At the HSE06 hybrid DFT level, Li3CuS2 (I-42d) shows a computed Eg (direct) of 3.38 eV and a density ρ of 2.78 g/cm^3.
At the HSE06 hybrid DFT level, CaSi(BO3)2 (R-3, no. 148) shows a computed Eg (direct) of 7.96 eV.
At the HSE06 hybrid DFT level, Ca2V3O8 (C2/m, no. 12) shows a computed Eg (direct) of 2.72 eV, a density ρ of 3.85 g/cm^3 and an energy above the convex hull of competing phases of 31 meV per atom.
As measured, Cu8SiS6 (Pmn21) has a density of 5.05 g/cm³ (orthorhombic, directly measured density). As measured, Cu8SiS6 (phase matching PDF 00-039-1198, Pmn21) has a band gap of 1.84 eV (film, photoluminescence). At the HSE06 hybrid DFT level, Cu8SiS6 (Pmn21) shows a computed Eg (direct) of 1.89 eV, a density ρ of 5.10 g/cm^3 and an energy above the convex hull of competing phases of 5 meV per atom.
According to HSE06 hybrid DFT, Ca3ScAlSiS8 (P2_1/c, no. 14) has a computed Eg (direct) of 3.29 eV.
According to HSE06 hybrid DFT, MgZnPN3 (Cc, no. 9) has a computed Eg (direct) of 5.55 eV, a density ρ of 4.23 g/cm^3 and an energy above the convex hull of competing phases of -1 meV per atom.
According to HSE06 hybrid DFT, CaLaAlGeO6 (R3, no. 146) has a computed Eg (direct) of 5.82 eV and a computed band-gap energy (incl. SOC) of 5.68 eV.
According to HSE06 hybrid DFT, Ca2Ag2InV3O12 (Cc, no. 9) has a computed Eg (direct) of 3.76 eV.
According to HSE06 hybrid DFT, Mg2Ge3O8 (C2/m, no. 12) has a computed Eg (direct) of 5.66 eV, a density ρ of 4.89 g/cm^3 and an energy above the convex hull of competing phases of 31 meV per atom.
According to HSE06 hybrid DFT, Cu2GeO3 (Cc, no. 9) has a computed Eg (direct) of 1.76 eV, a computed band-gap energy (incl. SOC) of 1.66 eV, a density ρ of 5.32 g/cm^3 and an energy above the convex hull of competing phases of 139 meV per atom.
According to HSE06 hybrid DFT, NaCaSbO4 (P4122) has a computed Eg (direct) of 4.47 eV and a computed band-gap energy (incl. SOC) of 4.48 eV.
Experimentally, AlF3 (R-3c) has a band gap of 11.0 eV (approximate value) and a density of 3.197 g/cm³ (293 K). According to r²SCAN0, AlF3 (Pm-3m) has a computed Eg (direct) of 12.44 eV, a density ρ of 3.06 g/cm^3 and an energy above the convex hull of competing phases of 8 meV per atom.
According to HSE06 hybrid DFT, ordered Mg0.6Hg0.4BeF4 (I4_1/a, no. 88) has a computed Eg (direct) of 6.34 eV.
In experiments on Ga0.75Al0.25As (alloy, F-43m), the band gap is 1.81 eV (film, 300 K, direct, reflectivity). According to HSE06 hybrid DFT, luzonite Ga3AlAs4 (P-43m) has a computed Eg (direct) of 1.74 eV and a computed band-gap energy (incl. SOC) of 1.63 eV.
According to HSE06 hybrid DFT, NaLa3SiSe3 (I4_132, no. 214) has a computed Eg (direct) of 0.50 eV and a computed band-gap energy (incl. SOC) of 0.38 eV.
At the HSE06 hybrid DFT level, In2SbSeS (P-3m1, no. 164) shows a computed Eg (direct) of 0.53 eV and a computed band-gap energy (incl. SOC) of 0.23 eV.
According to HSE06 hybrid DFT, Rb3TlCu2Nb2O2Te6 (P2_1, no. 4) has a computed Eg (direct) of 1.98 eV and a computed band-gap energy (incl. SOC) of 1.88 eV.
According to HSE06 hybrid DFT, yttrium orthoaluminate (Pnma, no. 62) has a computed Eg (direct) of 7.36 eV and a computed band-gap energy (incl. SOC) of 7.34 eV.
According to r²SCAN+rVV10, Nb2MoO6 (P4_2/mnm, no. 136) has a computed Eg (direct) of 0.33 eV.
According to HSE06+D3, ZnAu2O4 (I4_1/amd, no. 141) has a computed Eg (direct) of 3.29 eV, a computed band-gap energy (incl. SOC) of 2.62 eV, a density ρ of 9.01 g/cm^3 and an energy above the convex hull of competing phases of 145 meV per atom.
According to HSE06 hybrid DFT, Li2Cu2SiTe3Se (Pnma, no. 62) has a computed Eg (direct) of 1.79 eV.
According to HSE06 hybrid DFT, SrLaScSiO6 (R3, no. 146) has a computed Eg (direct) of 5.90 eV.
At the HSE06 hybrid DFT level, BaSc2Te4 (Pnma, no. 62) shows a computed Eg (direct) of 1.10 eV and a computed band-gap energy (incl. SOC) of 0.84 eV.
When W0.5Mo0.5S2 (alloy, P63/mmc) is measured, the smallest direct gap is 1.85 eV (photoluminescence) and the band gap is 1.4 eV (photoluminescence at ambient conditions). At the HSE06 hybrid DFT level, ordered W0.5Mo0.5S2 (Pnma, no. 62) shows a computed Eg (direct) of 2.11 eV and a computed band-gap energy (incl. SOC) of 1.62 eV.